Computed values

Crystal; Symmetry; experiment; Functional; Remark; Result
ZrGeAs; P4/nmm; -; DFT (r2SCAN); -; "theoretical density 6.98 g/cm3; E_compound − E_competing phases 73 meV atom⁻¹; atomization energy per atom 4.96 eV/atom; DOS at EF 0.30 per eV per atom"
tetragonal GdCu2Ge2; I4/mmm, tetragonal; -; r2SCAN+rVV10; -; "maximum magnetic moment on an individual atom 7.09 Bohr magnetons; magnetization 0.00 T; magnitude of the spin polarization at the Fermi level 0.0 %; min(E_non-FM) − EFM -5 meV per magnetic atom"
tetragonal YCuP2; P4/nmm, tetragonal; YCuP2 (Cmme): volume 17.13 Å³/atom (diffraction); DFT (r2SCAN); -; volume 16.9 Å³ per atom
monoclinic Cs3Fe3O4(SeO4)2; C2, monoclinic; -; DFT-PBE; -; "maximum magnetic moment on an individual atom 3.16 Bohr magnetons; magnetization 0.00 T; min(E_non-FM) − EFM -616 meV per magnetic atom"
Lu3BC3; P4/mmm; -; DFT (r2SCAN); -; "theoretical density 9.79 g/cm3; E_compound − E_competing phases 5 meV atom⁻¹; atomization energy per atom 6.64 eV/atom; DOS at EF 0.24 per eV per atom"
half-Heusler MnCuSb; -; -; DFT (r2SCAN); -; "theoretical density 7.08 g/cm3; E_compound − E_competing phases 28 meV atom⁻¹; atomization energy per atom 3.35 eV/atom; DOS at EF 0.09 per eV per atom"
V2WO6; P42/mnm; -; r2SCAN+U; -; calculated bandgap energy 0.98 eV
tetragonal KZnSb2; P4/nmm, tetragonal; -; r2SCAN+rVV10; -; total magnetic moment per atom 0.00 μ_B/atom
SmBi3; Im-3m; -; r2SCAN+rVV10; 4f moments left out; total magnetic moment per atom 0.00 μ_B/atom
orthorhombic TlAuS; Pnma, orthorhombic; -; r2SCAN+rVV10; -; "theoretical density 9.50 g/cm3; E_compound − E_competing phases 27 meV atom⁻¹; atomization energy per atom 3.36 eV/atom"
AgI; Fm-3m; AgI (hexagonal, P63mc): formation enthalpy -14.9 kcal/mol, or -0.323 eV/atom; HSE06+D3; -; E_form -0.29 eV/atom
cubic Li4BrCl3; Pm-3m, cubic; -; DFT (r2SCAN); -; bulk modulus K 33 GPa